DFT results

- GaNaO2 in No. 166, neutral O monovacancy (V_O), pure-element reservoirs, 28-atom supercell: AM05 (remark: doubtful: it includes the strain energy of another functional's geometry) defect formation energy 5.25 eV
- Zn2AsI in No. 156: HSE06@PBE computed band gap 1.18 eV
- Mg2HgZn2Te5 in Cm, neutral Te vacancy (site 4 of 5), 30-atom cell, from the pure elements: LDA (remark: doubtful: it includes the strain energy of another functional's geometry) defect formation energy 3.41 eV
- 1T-SnSe2 in P-3m1, sheet, 2 layers: PBE+D3 CBM depth below vacuum 5.45 eV; vs measured: SnSe2 (P-3m1): electron affinity 5.18 eV (n-type)
- Fe2PtNi in Pmmm, (110) surface, 4.2 Å film: GGA-PBEsol surface energy γ 2.19 J m-2
- zinc-blende CdSe in F-43m, (110) surface, 11.0 Å film: LAK computed band gap 1.78 eV; vs measured: bulk CdSe (zincblende, F-43m): band gap 1.67 eV
- SnMg2GeO6 in No. 146, substitutional Sb impurity at the Sn site (Sb_Sn), 1 of 4 replaced: LAK total spin moment per cell 1 Bohr magnetons, highest spin moment of any atom 0.245 Bohr magnetons
- Al4As3Sb in Cm, Cd substituting for Al (site 4 of 4), under +1.2% of biaxial strain in the (10-10) plane (on the ordered crystal's own axes), 1 in 16: GGA-PBEsol lattice parameter a 7.043 Å, b-axis length 4.149 Å, cell length c 13.78 Å, mean distance between the dopant and its 4 nearest neighbours 2.618 Å, relative change in mean atomic volume -0.173 %
- simple cubic Ge(001) surface, 8.1 Å thick film: RPBE DOS within ~0.2 eV of EF 0.626 states/eV per atom
- HfN in No. 194: PET-MAD-S 1.6 (machine-learned potential) mean atomic volume 11.5 Å^3/atom; vs measured: HfN (Fm-3m): volume 11.53 Å³/atom (diffraction)
- AlNb3C2 in No. 194, neutral Al monovacancy (V_Al), pure-element reservoirs, 48-atom supercell: r²SCAN+D3(BJ) defect formation energy 3.47 eV
- Al2Ru4NbTi(11-20) surface in No. 166, 8.6 Å thick film: GGA-PBEsol DOS within ~0.2 eV of EF 0.591 states/eV per atom
- Ru3Co in Imm2, (100) surface, 5.3 Å film: GGA-PBEsol DOS within ~0.2 eV of EF 1.534 states/eV per atom, spin polarization near the Fermi level -9.75 %
- TiWS4 in Cm: GFN1-xTB (tight binding) (remark: doubtful: it relaxed to a cell whose proportions differ from the given one's by over 8%) mean atomic volume 16.7 Å^3/atom
- PtRh in No. 123: GGA-PBEsol formation enthalpy -0.02 eV per atom
- Sn3C2Ge(11-20) surface in No. 156, 7.5 Å thick film: r²SCAN (remark: doubtful: it includes the strain energy of another functional's geometry) surface energy γ 0.86 J m-2
- WMoGe2Si2 in P4mm, Ga substituting for Ge (next to 1 Mo, 5 Si and 4 W), 12.5% Ga: GGA-PBEsol lattice parameter a 3.247 Å, cell length c 8.043 Å, mean distance between the dopant and its 10 nearest neighbours 2.668 Å, relative change in mean atomic volume 0.100 %
- In5Ga3Te8 in C2: r²SCAN lattice parameter a 12.02 Å, b-axis length 7.054 Å, cell length c 12.07 Å, crystallographic density Dx 5.853 g/cc, average nearest-neighbor distance 2.773 Å, angle β between the conventional lattice vectors a and c 90.08 °
- ZrO2 in Pca21, (100) surface, 5.3 Å film: GGA-PBEsol ionization energy 7.36 eV
- wurtzite GaN(10-10) surface, 11.2 Å thick film: PBE+D3 ionization energy 5.54 eV; vs measured: GaN (P63mc): ionisation energy 7.5 eV (p-type; sum of electron affinity and band gap)
- MoVN2(11-20) surface in No. 187, 6.9 Å thick film: optB88-vdW (remark: doubtful: it includes the strain energy of another functional's geometry) surface energy γ 2.81 J m-2
- MoP4 in No. 15: GGA-PBE DOS within ~0.2 eV of EF 0.083 states/eV per atom
- Heusler AlRu2Ta(110) surface in No. 225, 8.7 Å thick film: GGA-PBEsol vacuum work function 4.67 eV
- InNiTh in No. 157, substitutional Mg impurity at the In site (Mg_In), 1 of 9 replaced: r²SCAN substitution energy E_sub 0.82 eV
- AgLiCl2(11-20) surface in No. 160, 8.0 Å thick film: LDA CBM depth below vacuum 4.07 eV
- Ga2Al3As2Sb2P in Cm: GGA-PBE crystallographic density Dx 4.201 g/cc, average nearest-neighbor distance 2.486 Å, lattice parameter a 21.68 Å, b-axis length 4.169 Å, cell length c 5.858 Å, angle β between the conventional lattice vectors a and c 105.7 °
- vacancy-ordered double perovskite PtRb2Cl6 in No. 225: GGA-PBEsol crystallographic density Dx 3.981 g/cc, average nearest-neighbor distance 2.581 Å, lattice parameter a 9.884 Å, average distance from Rb to its 12 nearest neighbors 3.498 Å; vs measured: density 3.86 g/cm³, a = 9.9 Å (K2PtCl6 type (J1_1))
- rock-salt TiN, substitutional Sn impurity at the Ti site (Sn_Ti), 1 of 16 replaced: LAK DOS within ~0.4 eV of EF 0.364 states/eV per atom
- Pb5SSe4(110) surface in No. 139, 12.1 Å thick film: PET-OMat-S (machine-learned potential) surface energy γ 0.13 J m-2
- Ba2ZrSnO6 in P4/mmm, neutral O vacancy (next to 2 Sn), 30-atom cell, from the pure elements: GGA-PBE (remark: doubtful: it includes the strain energy of another functional's geometry) defect formation energy 3.97 eV
- AgNO2 in No. 44, substitutional Si impurity at the N site (Si_N), 1 of 8 replaced: LDA (remark: doubtful: it includes the strain energy of another functional's geometry) substitution energy E_sub -2.16 eV
- SnZnCu2SSe3 in No. 1: GGA-PBEsol lattice parameter a 5.589 Å, b-axis length 5.592 Å, cell length c 6.835 Å, crystallographic density Dx 5.512 g/cc, average nearest-neighbor distance 2.344 Å, average distance from Se to its 4 nearest neighbors 2.458 Å